## TlAgICl (P3m1)
r2SCAN+rVV10 results
atomic volume: 34 Å3/atom

## GaAlO3 (R-3c, No. 167), random solid solution
r2SCAN results
atomic volume: 9 Å3/atom

## GaSb0.111P0.889 (F-43m, No. 216), random solid solution
r2SCAN+rVV10 results
atomic volume: 21 Å3/atom

## Ca1.25Sr3.75Si3 (I4/mcm, No. 140), random solid solution
r2SCAN results
atomic volume: 31 Å3/atom

## CaLu1.5Al0.5O4 (Pnma), random alloy
r2SCAN results
atomic volume: 12 Å3/atom

## norsethite BaMg(CO3)2 (R-3m, No. 166)
r2SCAN results
atomic volume: 12 Å3/atom
experiment: volume = 12.21 Å³/atom (diffraction)

## Mo0.381Cr0.619Si2 (P6_222, No. 180), random solid solution
r2SCAN results
atomic volume: 12 Å3/atom

## RhBi2 (P2_1/c, No. 14)
r2SCAN results
atomic volume: 25 Å3/atom
experiment: volume = 24.14 Å³/atom (diffraction)

## MgMo0.25Cr0.75O4 (C2/m, No. 12), random solid solution
r2SCAN results
atomic volume: 13 Å3/atom

## NiAs-type NiTe
r2SCAN results
atomic volume: 18 Å3/atom
experiment: volume = 18.15 Å³/atom (diffraction)

## Zn5SeS4 (I-4m2, No. 119)
r2SCAN results
atomic volume: 20 Å3/atom

## C12H12Eu2O16 (P-1, No. 2)
r2SCAN+rVV10 results
atomic volume: 10 Å3/atom
experiment: volume = 10.53 Å³/atom (296 K, diffraction)

## Mo0.5Cr0.5P4 (C2/c, No. 15), random solid solution
r2SCAN results
atomic volume: 16 Å3/atom

## Mo0.238V0.762Si2 (P6_222, No. 180), random solid solution
r2SCAN results
atomic volume: 13 Å3/atom

## SnF4 (I4/mmm, No. 139)
r2SCAN+rVV10 results
atomic volume: 13 Å3/atom
experiment: volume = 13.01 Å³/atom (diffraction)

## Zr6FeTe2 (P-62m, No. 189)
r2SCAN results
atomic volume: 21 Å3/atom

## Ti5Te4 (I4/m)
r2SCAN results
atomic volume: 23 Å3/atom
experiment: volume = 21.65 Å³/atom (diffraction)

## Ta1.75Ru0.25O5 (C2/c, No. 15), random solid solution
r2SCAN results
atomic volume: 12 Å3/atom

## NiSi0.75Ge0.25 (Pnma, No. 62), random solid solution
r2SCAN results
atomic volume: 12 Å3/atom

## SrRuGe (P4/nmm)
r2SCAN+rVV10 results
atomic volume: 23 Å3/atom

## orthorhombic La2TiO5
r2SCAN results
atomic volume: 15 Å3/atom
experiment: volume = 15.47 Å³/atom (diffraction)

## LaInO (P4/nmm, No. 129)
r2SCAN results
atomic volume: 24 Å3/atom

## Sr2PtZn (R3m, No. 160)
r2SCAN+rVV10 results
atomic volume: 32 Å3/atom

## ZnTe0.889Se0.111 (F-43m, No. 216), random solid solution
r2SCAN+rVV10 results
atomic volume: 27 Å3/atom

## Cu0.25Ag0.75GaSe2 (I-42d), random alloy
r2SCAN results
atomic volume: 24 Å3/atom

## Ca6Ni2Ag (Immm, No. 71)
r2SCAN results
atomic volume: 28 Å3/atom

## RhSn4 (P3_121, No. 152)
r2SCAN results
atomic volume: 23 Å3/atom

## SrCr2O4 (Pmmn)
r2SCAN+U results
atomic volume: 13 Å3/atom
experiment: volume = 12.51 Å³/atom (diffraction)

## MgIr2O6 (P4_2/mnm, No. 136)
r2SCAN results
atomic volume: 11 Å3/atom

## Ac(NO3)(OH)2 (P21)
r2SCAN+rVV10 results
atomic volume: 11 Å3/atom

## defect chalcopyrite ZnGa2S4
r2SCAN results
atomic volume: 21 Å3/atom

## Ti3Te4 (C2/m, No. 12)
r2SCAN+rVV10 results
atomic volume: 25 Å3/atom